Simulation summary

silyl-transfer reaction MoBr4 + SiH4 → Mo(SiH3)Br3 + HBr in the gas phase by ωB97M-V//ωB97X-D3(BJ) (remark: not checked against measurements) → ΔH‡ (298 K, triplet path, vs. separated reactants) 128.6 kJ/mol
zinc-blende gallium antimonide, phosphorus replacing antimony, neutral, defect concentration 1 × 10²⁰ cm⁻³ by HSE06 (partly with r2SCAN force constants) + T-matrix and Boltzmann transport (remark: the same calculation in r2SCAN missed its lab check) → LTC at room temperature with the defect modelled solely by its mass difference ΔM 31.5 W m⁻¹ K⁻¹, LTC at room temperature with the defect modelled solely by changes in interatomic force constants 36.2 W m⁻¹ K⁻¹
Cu(100) with one in four surface atoms substituted by Ta by r2SCAN+rVV10 (remark: the added element's arrangement is assumed) → vacuum work function 4.32 eV
alpha-quartz SiO2 (space group P3221), N on O's site next to interstitial Cu, charge +1, spin 1/2, about C1 symmetry, nucleus: Cu with 1 N at 1.82 Å and 3 O at 1.93 to 2.31 Å, part of the defect and with the most spin by DD-PBE0 on HSE06 geometries (remark: transition-metal guests' couplings missed their lab check; the orbital term is left out, and may be large) → b(⁶³Cu) in A∥ = a + 2b 310 MHz
Ni(111) with adsorbed CH3N(C)CH2CNCH by rev-vdW-DF2 → total net Bader charge summed over the adsorbate atoms -0.82 e, change in work function due to adsorption of one adsorbate per 0.85 nm² -1.25 eV, highest harmonic vibrational frequency of the adsorbate 3045 cm^-1
cubic diamond (carbon), interstitial carbon next to interstitial hydrogen, energetically preferred configuration in each charge state by DD-r2SCAN → P_min (q = +1, EF at VBM), lowest principal value of the elastic dipole tensor Pij (P > 0 for expansion) 21.4 eV, middle of the three eigenvalues of the elastic dipole P, charge state q = +1, Fermi level pinned at the VBM, P > 0 for expansion 27.1 eV, maximum principal elastic dipole, charge +1, EF − E_VBM = 0 (positive for expansion) 62.0 eV
reduced-density amorphous InGaZnO4 (ρ = 5.24 g cm⁻³), O atom (bonded to 3 In and 1 Ga; to 3 In without the defect; 3.94 Å from the defect) at interstitial H (charge -1; as a hydroxyl; nearest metals Zn at 2.5 Å, In at 2.7 Å, In at 2.9 Å, Zn at 3.0 Å and In at 3.4 Å) by LAK on r2SCAN geometries (remark: such values missed their lab check; a learned potential made the glass; the structure isn't a minimum in HSE06; it may ionize in a larger cell; metals trap two of the electrons, and in HSE06 such forms are almost never as stable as charge +1) → ¹⁷O QCC (C_Q) 1.70 MHz
H-terminated Si(111) (one H per surface Si atom), band of the antisymmetric deformation of CH3 bonded to C (mixed with the scissor of CH2 bonded to C and N; 7 modes per cell) at the reacting site after the step Si-H* + Hf(NEtMe)4 → Si-Hf(NEtMe)3* + HNEtMe, 1.2 nm² surface cell by r2SCAN+rVV10 (remark: the product may have lower forms) → participation of the named motion in the band 65 %
zinc-blende GaP (space group F-43m), interstitial P, charge 0, spin 1/2, about Cs symmetry, nucleus: P with 1 P at 2.10 Å and 3 Ga at 2.31 to 2.41 Å, 2.1 Å from the atom with the most spin by DD-PBE0 on HSE06 geometries (remark: the isotropic part lacks core polarization) → ³¹P Fermi contact hyperfine constant 2.33 MHz, ³¹P anisotropic hyperfine coupling constant b (A∥ = a + 2b) 52.2 MHz
La in place of Hf paired with a vacancy of O at the 180° domain wall on (010) in polar orthorhombic (Pca21) HfO2, with the tetragonal pattern kept and the polar layers in register, charge +1, defect at (0, 0, 0) and (0.25, -0.25, -0.25) of the non-polar parent's cell, 3-fold O site, one defect per 53 Å² of wall by LDA on r2SCAN+rVV10 geometries (remark: not checked against measurements; the defect's form is only metastable; uncorrected for its images' field, which can attract the wall; the defect changes its form as the wall passes) → defect energy offset between the two domains, magnitude 0.443 eV
(Al, Ta) co-doped monoclinic Hf0.5Zr0.5O2 (P21/c) with 12.5% Al and 12.5% Ta on the cation sites, fully relaxed Hf12Zr12Al4Ta4O64 supercell, one special quasi-random structure by DFT-LDA (remark: not checked against measurements) → relative energy with respect to the ferroelectric Pca2_1 phase -55.4 meV per formula unit
reaction chain-C6* → CCCCC* + C* on Al/Sc-terminated Al3Sc(111), chain-C6: a chain of bare carbon atoms by harmonic transition-state theory on optB88-vdW//rev-vdW-DF2 (remark: the same calculation in rev-vdW-DF2 missed its lab check on barriers; an adsorbed atom has sunk below the surface; the surface itself rearranges) → lg(k_rev/s⁻¹) at 300 °C, site-normalised, unit coverages -2.6
the gas-phase ligand exchange Ir(acac)(CO)2 + Si2H6 → IrH(CO)2 + CH3C(O)CHC(CH3)OSiH2SiH3, acac: acetylacetonate by PW6B95-D3(BJ)//ωB97X-D3(BJ) (remark: not checked against measurements) → TS enthalpy at 298 K relative to separated reactants (singlet pathway, step 2 of 2) 93.2 kJ/mol
gas-phase dissociative ionization e⁻ + SbMe2(SMe) → SbMe(SMe)⁺ + CH3 + 2 e⁻ by r2SCAN-D4//ωB97X-D3(BJ) (remark: not checked against measurements) → 0 K thermochemical limit for the reaction 9.19 eV
non-crystalline In-Ga oxide of metal composition In:Ga = 1:1, O atom (bonded to 2 In and 1 Ga; 3.38 Å from the defect) at interstitial H (charge -1; as a hydroxyl; nearest metals In at 2.4 Å, Ga at 2.5 Å, In at 2.5 Å, In at 2.7 Å and Ga at 3.0 Å) by r2SCAN meta-GGA (remark: such values missed their lab check; a learned potential made the glass; metals trap two of the electrons, and in HSE06 such forms are almost never as stable as charge +1; includes a lasting rearrangement of the glass) → ¹⁷O QCC (C_Q) 5.00 MHz, ηQ 0.13
Ir(C2H4)2Cp adsorbed on Ir(211) precovered with 5.5 H per nm², supercell area of 1.82 nm² by rev-vdW-DF2 (remark: this method missed its lab check on clean surfaces) → formation energy (against Ir(C2H4)2Cp(g)) -2.73 eV, weakening of adsorption relative to the clean surface (positive if weaker) 0.95 eV
amorphous phase of In-Ga-Zn-O with 10:1:1 cation stoichiometry, mean spectrum of 8 random O atoms, defect-free, melt-quenched sample 3, broadened by 1 eV, energy scale aligned to the experimental peak of ZnO by r2SCAN with half a core hole (remark: not checked against measurements; a learned potential made the glass) → oxygen K-edge photoabsorption cross section at peak 1 of 3 0.81 Mb, O K-edge absorption cross section at the 2nd of 3 peaks 0.95 Mb, O K-edge XANES intensity at the top of peak 3 of 3 (as a cross section) 0.85 Mb
the reaction Al(CH3CH(CH2)CH3)3I* → Al(CH3CH(CH2)CH3)3* + I* on Al-terminated Al3Ta(110) by RPBE//rev-vdW-DF2 (remark: this method puts whole depositions too far uphill) → surface reaction energy ΔE, each adsorbate in its own cell 0.19 eV
bromellite (beryllium oxide), phosphorus replacing oxygen, charge-neutral paramagnetic centers with 1 unpaired electron, N_def = 1×10^20 cm^-3 by HSE06 (partly with r2SCAN force constants) + T-matrix and Boltzmann transport (remark: the same calculation in r2SCAN missed its lab check; leaves out scattering by the defect's spin or reorientation; the change in the bonds probably reaches beyond the atoms calculated; from a small supercell, whose images affect the defect strongly) → κ_lat perpendicular to c at room temperature 144 W m⁻¹ K⁻¹, lattice contribution to the thermal conductivity in the c direction at room temperature 161 W m⁻¹ K⁻¹
orthorhombic LuPtGe (space group Pnma), structure optimized with r2SCAN, axes chosen so that c > a > b by r2SCAN meta-GGA → a-axis ρ₀λ figure of merit in the constant-mean-free-path approximation 20.8 ×10⁻¹⁶ Ω m², resistivity–mean free path product for transport along b, constant-λ approximation 11.6 ×10⁻¹⁶ Ω m², ρ₀λ product along c (constant mean free path approximation) 26.0 ×10⁻¹⁶ Ω m², resistivity-mean free path product ρλ in the constant-λ approximation (from the orientationally averaged conductivity) 17.4 ×10⁻¹⁶ Ω m²
tetragonal Nb3B2 (space group P4/mbm) by rev-vdW-DF2 → maximum phonon frequency without LO-TO splitting 636 cm^-1, zero-point vibrational energy 0.063 eV atom⁻¹, S_vib at 298 K per mole of formula units 92.0 J/(mol K)
gas-phase abstraction Ru(EtCp)(dmpd) + CH3 → Ru(CH3C(CH2)CHC(CH2)CH2)(EtCp) + CH4, dmpd: 2,4-dimethylpentadienyl by transition-state theory with Eckart tunneling on r2SCAN-D4//ωB97X-D3(BJ) (remark: not checked against measurements) → log₁₀ of the second-order rate constant (cm³ molecule⁻¹ s⁻¹) in the infinite-pressure limit at 100 °C -16.1, log₁₀ of the second-order rate constant (cm³ molecule⁻¹ s⁻¹) in the infinite-pressure limit at 200 °C -15.6, log₁₀ of the second-order rate constant (cm³ molecule⁻¹ s⁻¹) in the infinite-pressure limit at 300 °C -15.2, log₁₀ of the second-order rate constant (cm³ molecule⁻¹ s⁻¹) in the infinite-pressure limit at 400 °C -14.9
beta-silicon nitride, interstitial carbon, charge +3, Cs symmetry, local vibrational mode: the highest of 3 by r2SCAN meta-GGA → fraction of the mode's kinetic energy localized on the defect's C atom 0.65, kinetic energy distribution (KED) fraction for the more strongly contributing of 2 N atoms located 1.44 Å from the defect C 0.12, mode kinetic energy fraction on N at 1.44 Å from the defect C atom (lower value of 2 such neighbors) 0.10, mode kinetic energy fraction on N at 1.42 Å from the defect's C 0.04, tilt of the defect C atom's oscillation direction away from the c-axis 4 degrees
diamond-cubic Ge (space group Fd-3m), interstitial Pt, in the lowest form on its migration path by DFT (PBEsol) (remark: the same calculation in r2SCAN missed its lab check) → P_min (q = 0), lowest principal value of the elastic dipole tensor Pij (P > 0 for expansion) 7.3 eV, middle principal value of the elastic dipole tensor Pij at q = 0 (positive = expands the crystal) 7.3 eV, elastic dipole tensor, max. principal value (q = 0, > 0 for expansion) 7.6 eV
thermal ALD of RuSi on Ru/Si-terminated CsCl-type RuSi(110) from Ru(tmm)(CO)3, then SiH4, doses: 10 Pa for 2 s then 100 Pa for 10 s, with 5 s purges, tmm: trimethylenemethane by a mean-field microkinetic model on optB88-vdW//rev-vdW-DF2 (worse than guessing on published processes) (remark: this model missed its lab check; the model has no sink for the precursor's carbon, so any that stays limits growth; no growth of RuSi, with solid SiC favoured; that may be false, as this functional puts deposition too far uphill; not yet steady) → net GPC (Ru, 300 °C) 0.00 atoms/nm², net GPC (Si, 300 °C) 0.0063 atoms/nm², net GPC (Ru, 400 °C) 0.00 atoms/nm², net GPC (Si, 400 °C) 0.0075 atoms/nm²
a free-standing (001) film of 6 cation layers cut from tetragonal (P42/nmc) HfO2, indexed on a 3.6 × 3.6 × 5.2 Å cell, with 2 × (O replaced by 2 F) on each face per 25 Å² cell by r2SCAN+rVV10 (remark: not checked against measurements; it may have no barrier to the lower form; only metastable) → mean bond length of F bound to 3 cations (inside the film) 2.22 Å, mean Bader charge of F bound to 3 cations (inside the film) -0.79 e
trigonal tellurium, interstitial arsenic, optimal growth conditions for doping, As at -0.01 eV on a chemical-potential scale where the pure element is 0 by r2SCAN+rVV10 with HSE06 band edges (remark: an unsure finite-size correction; a lower state may be missing; not checked against measurements) → formation energy in the +3 charge state with the Fermi level at the valence band maximum 1.29 eV, formation energy in the +2 charge state with the Fermi level at the valence band maximum 1.55 eV, formation energy in the +1 charge state with the Fermi level at the valence band maximum 1.60 eV, formation energy in the 0 charge state with the Fermi level at the valence band maximum 1.99 eV, formation energy in the -1 charge state with the Fermi level at the valence band maximum 2.43 eV, formation energy with the Fermi level at midgap 1.90 eV
CaCu5-type YCu5 by r2SCAN meta-GGA → lattice parameter a 4.9943 Å, cell parameter along the c axis 4.0368 Å [experimental value: a = 5.005, c = 4.097 Å (diffraction)]
the gas-phase ion-pair formation e⁻ + C2F5CN → CF3CFCN⁺ + F⁻ + e⁻, parent molecule: pentafluoropropionitrile by PBE0-D3(BJ)//ωB97X-D3(BJ) (remark: not checked against measurements) → 0 K thermochemical limit for the reaction 11.41 eV
isolated neutral O–Sn diatomic system, lowest-lying state found, measured from the free-atom dissociation limit by scalar-relativistic ωB97M-V (remark: not checked against measurements) → interatomic potential at 0.2 Å 7494.7 eV, interatomic potential at 0.25 Å 4628.1 eV, interatomic potential at 0.3 Å 3033.1 eV, interatomic potential at 0.35 Å 2100.9 eV, interatomic potential at 0.4 Å 1515.5 eV, interatomic potential at 0.45 Å 1111.5 eV
loss of H⁺ from [Pd(OH)3(H2O)3]⁺ to give [Pd(OH)4(H2O)2] in water by ωB97M-V/SMD//B3LYP-D4 with no outer waters and a literature proton hydration energy (remark: this method missed its lab check; the method's mean absolute error on like measurements is 4.1 log units) → acidity constant pK_a at 25 °C 0.9, standard reaction free energy ΔG° at 25 °C 5.2 kJ/mol
polar orthorhombic (Pca21) ZrO2 with Zn on 3.12% of the cation sites and compensating vacancies on 1.56% of the O sites, (111) thin film under 0% biaxial strain, one quasirandom Zr31ZnO63 supercell by r2SCAN+rVV10 → Zn effective coordination number 5.0, average bond length lav of Zn 2.084 Å, Zr effective coordination number 6.7, average bond length lav of Zr 2.143 Å, O effective coordination number 3.4, average bond length lav of O 2.141 Å